DFT results

1. VNbO4 (space group I-4m2), AFM stacking of FM (101) layers: PBE+rVV10L largest spin moment on one atom 1.541 μB
2. La5Ni2Al3 (space group Cmcm): PBE largest spin moment on one atom 0.000 μB
3. NaCrS2 (space group P-3m1): HSEsol largest spin moment on one atom 3.090 μB [measured: NaCrS2 (O3-type layered, rhombohedral, R-3m): ordered moment 3 μB (for Cr, quoted experimental value)]
4. MnSe (space group F-43m), ferromagnetic: r2SCAN largest spin moment on one atom 4.489 μB
5. CaMnBi2 (space group I-4m2): PBE largest spin moment on one atom 3.978 μB [measured: CaMnBi2 (P4/nmm): ordered moment 3.68 μB (single crystal, for Mn, 50 K, single-crystal neutron diffraction)]
6. MnS (space group R-3m), -3.6% biaxial strain in the (0001) plane, other dimensions held: PBE+U largest spin moment on one atom 4.434 μB [measured: unstrained MnS (Fm-3m): ordered moment 4.54 μB (powder, for Mn, 4.2 K, neutron diffraction)]
7. Ni2ReSn (space group Fm-3m), on the lattice of Ni2MnSn: PBEsol largest spin moment on one atom 0.591 μB
8. Hf6V8Fe8Si7 (space group Fm-3m): PBE largest spin moment on one atom 0.730 μB
9. ordered VSe1.5Te0.5, isolated sheet, biaxial strain ε∥ = -1.2%: r2SCAN largest spin moment on one atom 1.180 μB
10. CoBrCl, isolated sheet, biaxial strain ε∥ = +1%: PW91 largest spin moment on one atom 2.475 μB, energy relative to the unstrained cell 0.783 meV/atom, mean in-plane stress, positive in tension 0.470 N/m
11. FeSO4 (space group Cmcm): PBEsol largest spin moment on one atom 3.332 μB [measured: ordered moment 4.1 μB (CrVO4 type, for Fe)]
12. Ce2SnS5 (space group Pbam), +1% biaxial strain in the (100) plane, other dimensions held: LDA largest spin moment on one atom 0.626 μB, energy relative to the unstrained cell 2.233 meV/atom, mean in-plane stress, positive in tension 1.966 GPa [measured: unstrained Ce2SnS5 (Pbam): ordered moment 1.15 μB (for Ce, in the basal plane, 1.8 K, SQUID magnetometry)]
13. ordered Ru2Ge0.5Si0.5 (space group P-6m2): HSE06 largest spin moment on one atom 1.403 μB
14. CrMnTe2 (space group P4/mmm): HSE06 largest spin moment on one atom 4.520 μB
15. BaV3O8 (space group P2_1/m): PBE+U largest spin moment on one atom 1.010 μB
16. Eu2ZnSe3 (space group I4/mmm): rev-vdW-DF2 largest spin moment on one atom 6.492 μB